Ba2Ca2IBr7 (space group Cm) | DD-r²SCANH | calculated band gap: 6.42 eV
Li2AgSn (space group Fm-3m) | PBEsol | volume: 16.5 Å³ per atom [lab value: volume 17.68 Å³/atom (diffraction)]
magnesium hexafluorostannate (space group Fm-3m) | PET-MAD-S 1.6 (machine-learned potential) (remark: without LO-TO splitting) | top optical phonon: 663 cm⁻¹
Be2HgZnS4 (space group P3m1) | PBEsol (remark: doubtful) | mean electronic relative permittivity: 6.645 | long-wavelength refractive index (mean over directions): 2.578
ZrTi2CuIn2 (space group I4/mmm) | r²SCAN | volume: 18.3 Å³ per atom
Pb2MnO2Cl2 (space group I4/mmm) | rVV10 | net moment: 0.67 μB per atom
CaGeF6 (space group Fm-3m) | r²SCAN | energy relative to the R-3 structure: 6.76 meV/atom
MgScGe2 (space group P4/mmm) | r²SCAN | lattice constant a: 4.362 Å | lattice constant c: 3.876 Å | density: 4.831 g/cm³ | mean distance to the nearest neighbour: 2.917 Å
Zr2InAlC (space group P4/mmm) | r²SCAN | density: 6.423 g/cm³ | mean distance to the nearest neighbour: 2.351 Å | lattice constant a: 4.641 Å | lattice constant c: 4.037 Å | mean distance from the Zr site to its 2 nearest neighbours: 2.320 Å
titanium dioxide (space group Pna21) | AM05 (remark: without LO-TO splitting) | top optical phonon: 1000 cm⁻¹ [lab value: TiO2 (rutile, P42/mnm): highest zone-centre phonon 826 cm⁻¹ (B2g, highest Raman-active mode)]
HfTi3O8 (space group P2/m) | GAM | calculated smallest direct gap: 1.850 eV
GaBAs2 (space group R3m), at 2.5 GPa | PBEsol on HSE06 bands with spin–orbit coupling | electron mobility at 300 K (mean over directions): 316.0 cm²/(V s) | electron mobility at 300 K (in the basal plane): 310.7 cm²/(V s) | electron mobility at 300 K (along c): 326.7 cm²/(V s) | hole mobility at 300 K (mean over directions): 1134 cm²/(V s) | hole mobility at 300 K (in the basal plane): 1450 cm²/(V s) | hole mobility at 300 K (along c): 501.1 cm²/(V s)